formula, symmetry, system, theory, atomic volume [Å³/atom], observed
L12 TiAl3, -, -, r2SCAN, 15.5, -
Na3GaS3, "P21/c, No. 14", -, HSE06, 22.8, -
SrHfP2, "R-3m, No. 166", -, r2SCAN, 22.7, -
Pt5Ge2, "C2/c, No. 15", -, r2SCAN, 16.2, -
NaYSn2O6, "P21/c, No. 14", without spin polarization, r2SCAN+U, 15.5, -
NdMgGa, "P-62m, No. 189", -, r2SCAN, 24.2, volume = 24.05 Å³/atom (diffraction)
PmAg3Te3, "R-3, No. 148", -, r2SCAN, 28.4, -
Mn31NbN32, "I4/mmm, No. 139", -, r2SCAN, 9.3, -